Simulation summary

- CdSn4Te5 [P3m1], start: r²SCAN: GW (G0W0 from r2SCAN) calculated band-gap energy 0.87 eV
- MgZn3Te4 [I-42m]: hybrid DFT (HSE06) calculated band-gap energy 2.45 eV; vs experiment: MgZn3Te4 (alloy, F-43m): band gap = 2.4 eV (UV-vis-NIR transmittance)
- orthorhombic InAl2As3 [Cmc21]: r2SCANh calculated band-gap energy 2.26 eV
- Gd2O3 [C2/m]: hybrid DFT (HSE06) calculated band-gap energy 5.41 eV; vs experiment: Gd2O3 (bixbyite, Ia-3): band gap = 5.3 eV
- triclinic Rb7GaP8O24 [P1]: hybrid DFT (HSE06) calculated band-gap energy 5.65 eV
- Li4ZnGa2 [R-3m]: DFT (r2SCAN) calculated band-gap energy 0.00 eV
- GdAuO3 [Pbcm]: DFT (r2SCAN) calculated band-gap energy 2.40 eV
- In2S3 [Cm]: hybrid DFT (HSE06) calculated band-gap energy 2.17 eV; vs experiment: In2S3 (β, I41/amd): band gap = 2.0 eV
- Lu3Sc2Al3O12 [Ia-3d]: hybrid DFT (HSE06) calculated band-gap energy 6.36 eV
- tetragonal Al4GeSiTe2 [I-42m]: hybrid DFT (HSE06) calculated band-gap energy 0.94 eV
- orthorhombic LiWSbO6 [Pbcn]: hybrid DFT (HSE06) calculated band-gap energy 3.20 eV
- cubic Mg4P6N12Te [I-43m]: hybrid DFT (HSE06) calculated band-gap energy 6.11 eV
- rhombohedral Cs2HfGe2O6 [R-3m]: hybrid DFT (HSE06) calculated band-gap energy 4.97 eV
- SnGeSe3 [R3]: HSE06+D3 calculated band-gap energy 0.34 eV
- orthorhombic Cs2MgHg2Te4 [Ibam]: hybrid DFT (HSE06) calculated band-gap energy 2.04 eV
- LiC6 [P6/mmm]: r2SCAN+rVV10 calculated band-gap energy 0.00 eV; vs experiment: band gap = 0 eV (a metal, no gap)